* MgHg3RhNi [C2/m, no. 12], at 4 GPa: r2SCAN meta-GGA (remark: without LO-TO splitting) highest Γ-point phonon frequency 327 cm-1
* cadmium diarsenide [I4122, no. 98], -1.5% uniaxial strain along [110]: HSE06 hybrid DFT (remark: without LO-TO splitting) highest Γ-point phonon frequency 266 cm-1
* Ca2OS [R-3m, no. 166]: optB88-vdW (remark: without LO-TO splitting) highest Γ-point phonon frequency 353 cm-1
* NaIH6 [R-3m, no. 166]: r2SCAN meta-GGA (remark: without LO-TO splitting) highest Γ-point phonon frequency 1609 cm-1
* molybdenum trisulfide [Imma, no. 74], +2% biaxial strain in the (001) plane, other dimensions held: CHGNet 0.3.0 (machine-learned potential) (remark: without LO-TO splitting) highest Γ-point phonon frequency 437 cm-1
* chalcopyrite CuBS2, +2% biaxial strain in the (110) plane: r2SCAN meta-GGA (remark: without LO-TO splitting) highest Γ-point phonon frequency 642 cm-1
* Sr2BiCl [R-3m, no. 166]: DFT (PBEsol) (remark: without LO-TO splitting) highest Γ-point phonon frequency 131 cm-1
* ilmenite nickel titanate [R-3, no. 148], -1.5% uniaxial strain along [0001]: DFT (PBEsol) (remark: not the ground state; without LO-TO splitting) highest Γ-point phonon frequency 661 cm-1; vs experiment: unstrained NiTiO3 (R-3): highest zone-centre phonon 705 cm⁻¹ (powder, Raman spectroscopy)
* InPOTeSe2 [P1]: SevenNet-l3i5 (machine-learned potential) (remark: without LO-TO splitting) highest Γ-point phonon frequency 919 cm-1
* NaInS2 [I-42d, no. 122]: PET-OMAD-S (machine-learned potential) (remark: without LO-TO splitting) highest Γ-point phonon frequency 327 cm-1; vs experiment: NaInS2 (rhombohedral layered, R-3m): highest zone-centre phonon 293 cm⁻¹ (film, 300 K, Raman)
* indium(III) telluride [P21/m, no. 11]: r2SCAN meta-GGA (remark: without LO-TO splitting) highest Γ-point phonon frequency 200 cm-1
* LuTi2Ga4 [I4/mmm, no. 139], +3.6% uniaxial strain along [001]: r2SCAN meta-GGA (remark: without LO-TO splitting) highest Γ-point phonon frequency 288 cm-1